First-principles data

1. hexagonal RuIr in P-6m2, No. 187: r2SCAN density 17.58 g/cm³, energy above competing phases 18 meV/atom, cohesive energy 6.74 eV/atom, states at Fermi level 0.88 per eV per atom
2. monoclinic Sr(OH)2·H2O in Cm, No. 8: r2SCAN+rVV10 formation energy -1.65 eV per atom; vs expt.: Sr(OH)2(H2O) (Pmc21): formation enthalpy -302.3 kcal/mol (298 K)
3. TmAg2Tl in Fm-3m: r2SCAN (remark: 4f moments left out) magnetic moment 0.00 μB per atom
4. monoclinic Pb2CdF6 in P2_1/c, No. 14: PBE density 6.93 g/cm³, energy above competing phases 12 meV/atom, cohesive energy 3.80 eV/atom
5. monoclinic LiLuOF2 in P2_1/c, No. 14: r2SCAN formation energy -3.73 eV per atom
6. Sr2CoO2Br2 in I4/mmm: r2SCAN+U+rVV10 spin polarisation of a current along its best direction 0.0 %, largest altermagnetic splitting 0.00 eV, mean altermagnetic splitting 0.000 eV
7. half-Heusler TaFeSb: r2SCAN+rVV10 bulk modulus 195 GPa
8. Sm3BiN in Pm-3m: PBEsol formation energy -1.00 eV per atom
9. Ti2Mn2AuAl in C2/m: r2SCAN volume 16.0 Å³ per atom
10. tetragonal CuIn2AsTe2 in I-4m2, No. 119: HSE06 volume 29.9 Å³ per atom
11. monoclinic lithium tetrafluoroaurate in C2/c, No. 15: HSE06 volume 18.7 Å³ per atom; vs expt.: LiAuF4 (P2/c): volume 12.87 Å³/atom (diffraction)
12. Cd3GaSb3 in P-6m2: r2SCAN+rVV10 volume 28.1 Å³ per atom
13. cubic ZnIr2Se4 in Fd-3m, No. 227: r2SCAN shear modulus 45 GPa, Young's modulus 117 GPa
14. orthorhombic YFe4Si2 in Pnnm, No. 58: r2SCAN formation energy -0.39 eV per atom
15. tetragonal MgCdBe2Te4 in I-4, No. 82: r2SCAN formation energy -0.61 eV per atom
16. TiMoN2 in R-3m: PBE density 7.25 g/cm³, energy above competing phases 136 meV/atom, cohesive energy 6.46 eV/atom, states at Fermi level 0.56 per eV per atom